Simulation summary

When Yb-doped zinc-blende GaN (16.7% of cations replaced) (σ = 0, single SQS configuration, Ga₄₀Yb₈N₄₈) is calculated with LDA (remark: not checked against measurements), the a-axis length is 4.559 Å. We ran LDA on planar-constrained hexagonal h-AlN with 16.7% of the cations replaced by Zn and 16.7% by Si (σ = 0, single SQS configuration, Al₃₂Zn₈Si₈N₄₈) (remark: not checked against measurements) and found that its a-axis length is 3.264 Å and its unit-cell dimension along the c axis is 4.174 Å. We ran GGA-PBEsol on planar-constrained hexagonal h-AlN with 12.5% of the cations replaced by Zn and 12.5% by Ti (σ = 0, single SQS configuration, Al₃₆Zn₆Ti₆N₄₈) (remark: not checked against measurements) and found that its a-axis length is 3.337 Å and its unit-cell dimension along the c axis is 4.219 Å. We ran GGA-PBEsol on NaCl-type AlN with 25% Mg and 25% Si substitution on the cation sublattice (σ = 0, single SQS configuration, Al₂₄Mg₁₂Si₁₂N₄₈) (remark: not checked against measurements) and found that its a-axis length is 4.067 Å. When wurtzite GaN co-doped with Mg (16.7% of cation sites) and Nb (8.33% of cation sites) (σ = 0, single SQS configuration, Ga₃₆Mg₈Nb₄N₄₈) is calculated with r²SCAN+rVV10 (remark: not checked against measurements), the a-axis length is 3.232 Å and the unit-cell dimension along the c axis is 5.202 Å. We ran LDA on wurtzite Al0.75Sc0.25N with Mg on 2.08% of the cation sites and Hf on 2.08% of the cation sites (stress-free, one quasi-random Al34Sc12HfMgN48 cell) (remark: not checked against measurements) and found that its a-axis length is 3.217 Å and its unit-cell dimension along the c axis is 4.950 Å. We ran r²SCAN on wurtzite AlN with Li on 12.5% of the cation sites and P on 12.5% of the cation sites (stress-free, one quasi-random Al36Li6P6N48 cell) (remark: not checked against measurements) and found that its a-axis length is 3.098 Å and its unit-cell dimension along the c axis is 4.954 Å. We ran r²SCAN+rVV10 on wurtzite Al0.75Sc0.25N with O on 6.25% of the anion sites and compensating vacancies on 2.08% of the cation sites ((0001) film at -1% biaxial strain, one quasi-random Al35Sc12N45O3 cell) (remark: not checked against measurements) and found that its a-axis length is 3.189 Å and its unit-cell dimension along the c axis is 5.047 Å. When TiO₂ in the rutile structure with Sn occupying 1 of the Ti sites in 8 formula units ((110) film, 0% biaxial strain, space group C2/m, ideal rutile axes with a ≤ b) is calculated with GGA-PBEsol (remark: not checked against measurements), the unit-cell dimension a is 4.623 Å, the lattice constant b is 4.623 Å, the length of lattice vector c is 2.974 Å, the V_f.u. is 31.77 Å3 and the maximum absolute deviation of the lattice angles α, β, γ from 90° is 0.3 degrees. When lutetium-doped Al₀.₇₅Sc₀.₂₅N, hexagonal BN-like polymorph with planarity enforced, 2.08% cation-site doping (σ = 0, single SQS configuration, Al₃₅Sc₁₂LuN₄₈) is calculated with LDA (remark: not checked against measurements), the a-axis length is 3.388 Å and the unit-cell dimension along the c axis is 4.213 Å. We ran LDA on La-doped polar orthorhombic HfO₂ (Pca2₁) with La on 6.25% of cation sites and charge-compensating vacancies on 1.56% of O sites ((001) growth plane, -3% biaxial strain, disorder represented by a single quasi-random Hf₃₀La₂O₆₃ supercell) (remark: not checked against measurements) and found that its a-axis length is 5.055 Å, its b is 4.853 Å and its unit-cell dimension along the c axis is 5.161 Å. We ran HSE on wurtzite GaN with Mg on 25% of the cation sites and Zr on 25% of the cation sites (stress-free, one quasi-random Ga24Mg12Zr12N48 cell) (remark: not checked against measurements) and found that its a-axis length is 3.357 Å and its unit-cell dimension along the c axis is 5.185 Å. We ran GGA-PBEsol on rutile TiO₂ with 1 Ti replaced by Ca and 2 O by F in a supercell of 16 formula units (lowest-energy configuration found, relaxed to zero stress, space group P1, parent rutile axes with a ≤ b) (remark: not checked against measurements; the rutile cell can't hold a distortion that may lower it) and found that its unit-cell dimension a is 4.626 Å, its lattice constant b is 4.630 Å, its length of lattice vector c is 2.981 Å, its V_f.u. is 31.92 Å3 and its maximum absolute deviation of the lattice angles α, β, γ from 90° is 0.6 degrees. When polar orthorhombic (Pca21) ZrO2 with In on 6.25% of the cation sites and compensating vacancies on 1.56% of the O sites ((001) film at 0% biaxial strain, one quasi-random Zr30In2O63 cell) is calculated with LDA (remark: not checked against measurements), the a-axis length is 5.212 Å, the b is 5.025 Å and the unit-cell dimension along the c axis is 5.049 Å. We ran r²SCAN+rVV10 on polar orthorhombic (Pca21) Hf0.5Zr0.5O2 with La on 6.25% of the cation sites and compensating vacancies on 1.56% of the O sites ((111) film at +2% biaxial strain, one quasi-random Hf15Zr15La2O63 cell) (remark: not checked against measurements) and found that its a-axis length is 5.323 Å, its b is 5.109 Å and its unit-cell dimension along the c axis is 5.141 Å. When wurtzite AlN co-doped with Zn (16.7% of cation sites) and Ti (16.7% of cation sites) ((0001) growth plane, -1% biaxial strain, disorder represented by a single quasi-random Al₃₂Zn₈Ti₈N₄₈ supercell) is calculated with LDA (remark: not checked against measurements), the a-axis length is 3.111 Å and the unit-cell dimension along the c axis is 5.029 Å. We ran r²SCAN on Mo (Im-3m) (under a constant hydrostatic tension of 2 GPa) and found that its unit cell dimension a is 3.159 Å. Experiment gives Mo (bcc, Im-3m) at ambient pressure a = 3.148 Å (338 K, high purity). We ran r²SCAN on hexagonal CaNi₂Si (P6₃/mmc) and found that its unit cell dimension a is 3.9624 Å and its length of lattice vector c is 9.8338 Å. As measured, it has a = 4.004, c = 9.886 Å. We ran r²SCAN on wurtzite-type AlN with yttrium substituted on 16.7% of the cation sites ((0001) growth plane, -3% biaxial strain, disorder represented by a single quasi-random Al₄₀Y₈N₄₈ supercell) (remark: not checked against measurements) and found that its a-axis length is 3.131 Å and its unit-cell dimension along the c axis is 5.202 Å. When zinc-substituted zincblende Al₀.₆₇Sc₀.₃₃N with a cation-site dopant fraction of 18.8% balanced by vacancies at 6.25% of the nitrogen positions (σ = 0, single SQS configuration, Al₂₃Sc₁₆Zn₉N₄₅) is calculated with r²SCAN+rVV10 (remark: not checked against measurements), the a-axis length is 4.597 Å. We ran r²SCAN+rVV10 on wurtzite Al₀.₆₇Sc₀.₃₃N co-doped with Ca (2.08% of cation sites) and Ti (2.08% of cation sites) (σ = 0, single SQS configuration, Al₃₀Sc₁₆TiCaN₄₈) (remark: not checked against measurements) and found that its a-axis length is 3.283 Å and its unit-cell dimension along the c axis is 4.992 Å. When polar orthorhombic (Pca21) HfO2 with Si on 3.12% of the cation sites and Ti on 3.12% of the cation sites (stress-free, one quasi-random Hf30SiTiO64 cell) is calculated with LDA (remark: not checked against measurements), the a-axis length is 5.189 Å, the b is 4.954 Å and the unit-cell dimension along the c axis is 4.977 Å. When HfO₂ in the polar orthorhombic Pca2_1 phase ((001) layer biaxially strained by 0%) is calculated with LDA (remark: not checked against measurements), the a-axis length is 5.182 Å, the b is 4.977 Å and the unit-cell dimension along the c axis is 4.997 Å. We ran LDA on layered hexagonal (held flat) Al0.67Sc0.33N with Ga on 50% of the cation sites (stress-free, one quasi-random Ga24Sc16Al8N48 cell) and found that its a-axis length is 3.420 Å and its unit-cell dimension along the c axis is 4.423 Å.